Simulation summary

## LiPdGaF6 (P-31c), +2% biaxial strain in the (0001) plane
SCAN results
D(E) averaged from about 0.4 eV below to about 0.4 eV above EF: 0.566 states/eV per atom

## tetragonal Li2O6SbTa (P4/m, #83)
DFT (PBE) results
atomic volume: 12 A^3/atom

## SC16 AsGa (Pa-3, #205), at 2 GPa
GFN1-xTB (tight binding) results
remark: without LO-TO splitting
highest Γ-point phonon frequency: 237 cm^-1
measured: AsGa (F-43m) at ambient pressure: highest zone-centre phonon 269.1 cm⁻¹ (polycrystal, 295 K, micro-Raman)

## hexagonal diamond Si, +4.5% biaxial strain in the (0001) plane
DFT (PBEsol) results
remark: without LO-TO splitting
highest Γ-point phonon frequency: 483 cm^-1
measured: unstrained Si (4-layer polytype, P63/mmc): highest zone-centre phonon 516 cm⁻¹ (powder, Raman at room temperature)

## monoclinic Cd3PbS2Se2 (Pm, #6), on the lattice of Cd3HgS2Se2
HSE06@PBE results
calculated Eg^dir: 2.317 eV

## ScGaN2 (P4/mmm), at 6 GPa
SevenNet-0 (machine-learned potential) results
elastic stiffness constant C44: 129.4 GPa

## tetragonal KLaO6Sn2 (P4/mmm, #123)
CHGNet 0.3.0 (machine-learned potential) results
compression modulus: 143 GPa

## rhombohedral B4GaN3Sb2 (R3m, #160)
PET-MAD-S 1.6 (machine-learned potential) results
remark: without LO-TO splitting
highest Γ-point phonon frequency: 1140 cm^-1

## Ti2SiGeO8 (Imm2)
r2SCAN meta-GGA results
longest Ge bond length in the first coordination shell: 1.942 Å

## orthorhombic AlB3N4 (Imm2, #44), at 1.5 GPa
GFN1-xTB (tight binding) results
atomic volume: 10 A^3/atom

## SrMg3 (P63/mmc), +1.5% biaxial strain in the (0001) plane
DFT (PBE) results
remark: doubtful
E(ε) − E(0): 1.181 meV/atom

## monoclinic O6Si2Ti (C2, #5)
DFT (PBEsol) results
lowest optical phonon frequency at Γ (imaginary shown as negative): 75.18 cm^-1
mean high-frequency relative permittivity: 2.885
mean long-wavelength refractive index: 1.699

## trigonal Mg4Se9Ta2 (P-3c1, #165)
MACE-MPA-0 (machine-learned potential) results
remark: without LO-TO splitting
highest Γ-point phonon frequency: 236 cm^-1

## orthorhombic O8Si3Zr (Fmm2, #42), -3% uniaxial strain along [001]
r2SCAN meta-GGA results
calculated VBM–CBM gap: 5.5 eV

## Sn2GeSiO8 (Cmmm), -0.75% uniaxial strain along [010]
DFT (PBEsol) results
remark: doubtful: the differences between the cells may be largely numerical noise or rounding
CBM effective mass: 0.23 m₀

## monoclinic Cd4SSeTe2 (Pm, #6)
r2SCAN meta-GGA results
CBM effective mass: 0.11 m₀

## trigonal Te (P3121, #152), -1.5% biaxial strain in the (10-10) plane
DFT (PBEsol) results
calculated Eg^dir: 0.280 eV
measured: unstrained Te (P3221): band gap 0.33 eV

## monoclinic PbSi5Sn2 (Pm, #6)
PET-OMat-S (machine-learned potential) results
compression modulus: 57 GPa

## cubic MoRuV2 (Fm-3m, #225), at 1.5 GPa
WC results
atomic volume: 14 A^3/atom

## trigonal ordered GaAs0.875P0.125 (P3m1, #156), -1.6% biaxial strain in the (0001) plane
DFT (PBEsol) results
lowest optical phonon frequency at Γ (imaginary shown as negative): 30.19 cm^-1

## HfPtS4 (P3m1), on the lattice of HfSnS4
r2SCAN+D3(BJ) results
CBM effective mass: 0.67 m₀

## orthorhombic AuCuPdSn (Pmm2, #25)
DFT (PBE) results
remark: doubtful: it includes the strain energy of another functional's geometry
E_f: -0.2 eV atom⁻¹

## orthorhombic Pt3SbSnZn3 (Pmm2, #25), +1.5% biaxial strain in the (100) plane, other dimensions held
DFT (PBE) results
avg. NN distance rNN: 2.694 Å
smallest first-neighbour distance of antimony: 2.714 Å
longest Sb bond length in the first coordination shell: 3.122 Å

## tetragonal ordered ZnS0.5Se0.5 (P-4m2, #115), +2.4% uniaxial strain along [001]
Stillinger-Weber (force field) results
E(ε) − E(0): 2.782 meV/atom
axial stress under uniaxial loading (tensile positive): 1.754 GPa

## As2Se3, two-dimensional structure, -1.6% uniaxial strain along a shortest lattice vector
PET-MAD-S 1.6 (machine-learned potential) results
remark: doubtful: it relaxed to a cell whose proportions differ from the given one's by over 8%; without LO-TO splitting
highest Γ-point phonon frequency: 285 cm^-1

## orthorhombic BaHf2O6Sr (Amm2, #38)
SevenNet-l3i5+D3(BJ) (machine-learned potential) results
remark: doubtful
compression modulus: 166 GPa

## hexagonal Rb3Sb, +2.4% biaxial strain in the (0001) plane
CHGNet 0.3.0 (machine-learned potential) results
E(ε) − E(0): 4.314 meV/atom
mean in-plane normal stress in the tension-positive convention: 0.490 GPa

## monoclinic AgInSn (Cm, #8), -2% biaxial strain in the (010) plane
RPBE results
remark: doubtful
mean carrier speed at the Fermi energy: 10.40 10⁵ m/s

## tetragonal ordered Ge0.25Si0.75 (P-4m2, #115)
GW (G₀W₀@PBEsol) results
calculated Eg^dir: 1.139 eV

## orthorhombic AlGa2Sb3 (Imm2, #44), +1% uniaxial strain along [100]
DFT (PBE) results
remark: doubtful: the gap is so narrow that the bands may be crossed or inverted
calculated VBM–CBM gap: 0.1 eV

## trigonal Al3As2P (P3m1, #156), +1% biaxial strain in the (0001) plane, other dimensions held
GFN1-xTB (tight binding) results
E(ε) − E(0): 2.158 meV/atom
mean in-plane normal stress in the tension-positive convention: 1.558 GPa

## monoclinic CHf2N2Zr (C2, #5), Imm2 order
RPBE results
D(E) averaged from about 0.4 eV below to about 0.4 eV above EF: 0.248 states/eV per atom